Computed values

At the HSE06 hybrid DFT level, HfPt2Si2 in I4/mmm, tetragonal (in the HfNi2Si2 lattice) shows a theoretical energy band gap of 0.00 eV.
At the HSE06 hybrid DFT level, RbGaSbH in P3m1, trigonal shows a theoretical energy band gap of 1.37 eV.
At the GGA-PBEsol level, V2Ru in P4/mmm, tetragonal shows a density of states within about 0.2 eV of the Fermi energy of 0.883 states/eV per atom, an isotropic shear modulus μ (Hill approximation) of 93.93 GPa, a VRH Young's modulus of 250.9 GPa, a C11 of 406.0 GPa, a C12 of 185.7 GPa and a C13 of 170.4 GPa.
According to rVV10, HfPt2S2Se4 in P3m1 has a ΔH_f of -0.74 eV per atom.
At the r2SCAN+D3(BJ) level, Sn3SiS4Te4 in P1, triclinic shows an average volume per atom of 32.4 Å³ per atom.
According to HISS, CsRbHOCl in P1 has an effective mass of electrons of 0.45 mₑ.
At the r2SCAN meta-GGA level, RbNaZn2P2 in P-3m1 (remark: doubtful) shows an effective mass of electrons of 0.18 mₑ.
According to HSE06 hybrid DFT, PtIr2Cu3 in P-6m2, hexagonal (under biaxial strain of +0.75% in the (0001) plane) has a density of states within about 0.2 eV of the Fermi energy of 0.609 states/eV per atom, a ΔE vs. the undeformed cell of 2.723 meV/atom and a mean in-plane stress (negative in compression) of 3.978 GPa.
At the DFT-LDA level, CoNi2 in I4/mmm, tetragonal (+1% biaxial strain in (001), no Poisson relaxation) shows a theoretical energy band gap of 0.00 eV.
According to GGA-PBEsol, Cs4H3Br in Pmmm, orthorhombic has a ΔH_f of -0.60 eV per atom.
At the OFR2 level, Mn2N in P63/mmc shows a density of states within about 0.2 eV of the Fermi energy of 0.866 states/eV per atom.
According to GGA-PBEsol, Sc5Pd in C2/m (remark: doubtful: the average over energy may be far from the value at the Fermi level itself, and can even change the other way) has a density of states within about 0.2 eV of the Fermi energy of 1.279 states/eV per atom.
According to GGA-PBEsol, Y2In2S in R-3m, rhombohedral (under biaxial strain of -1% in the (0001) plane) has an average volume per atom of 25.2 Å³ per atom.
According to HSEsol, Mg2La2Pd in I4/mmm, tetragonal (under biaxial strain of -1.5% in the (001) plane) has a theoretical energy band gap of 0.00 eV.
At the r2SCAN+SOC level, RbMgAsBr5Cl in P1, triclinic shows a ΔH_f of -1.38 eV per atom.
According to DFT-LDA, CrW3Sb8 in P422, tetragonal (remark: not the ground state) has a magnetization M of 0.20 μ_B/atom.
At the vdW-DF3-opt2 level, CsRbZn2P2 in P-3m1 shows an average volume per atom of 26.7 Å³ per atom.
At the GGA-PBEsol level, K3Cu3P2 in R-3m, rhombohedral shows an average volume per atom of 22.4 Å³ per atom. Experimentally, it has a volume of 23.53 Å³/atom (diffraction).
According to GGA-PBEsol, Ba2SrAs2O8 in R-3m has a directionally averaged hole effective mass (harmonic mean) of 2.485 mₑ, an isotropic shear modulus μ (Hill approximation) of 36.34 GPa, a VRH Young's modulus of 94.79 GPa, a C11 of 118.9 GPa, a C12 of 53.51 GPa and a C13 of 54.55 GPa.
At the GGA-PBEsol level, SrRuRhSi2 in I-4m2, tetragonal shows a density of states within about 0.2 eV of the Fermi energy of 0.445 states/eV per atom, an isotropic shear modulus μ (Hill approximation) of 73.47 GPa, a VRH Young's modulus of 177.5 GPa, a C11 of 228.2 GPa, a C12 of 93.36 GPa and a C13 of 54.97 GPa.
According to PET-OMAD-S (machine-learned potential), ScAsO4 in Cmmm, orthorhombic has an isotropic shear modulus μ (Hill approximation) of 100.3 GPa, a VRH Young's modulus of 255.6 GPa, a Poisson's ratio from the Hill-averaged bulk and shear moduli of 0.274, a polycrystalline longitudinal sound velocity of 8.244 km s⁻¹, a shear sound speed (polycrystalline) of 4.603 km s⁻¹ and a Debye temperature from elastic constants of 691.4 K.
At the r2SCAN meta-GGA level, InAlB2N4 in Pmm2, orthorhombic shows an effective mass of electrons of 0.35 mₑ.
According to PBEsol+D3, SrMgO2 in P3121 (remark: without LO-TO splitting) has an ω_max(Γ) of 660 cm^-1.
According to r2SCAN+D3(BJ)-ATM+SOC, Hf2TiSe4Te2 in P3m1 has a theoretical energy band gap of 0.00 eV.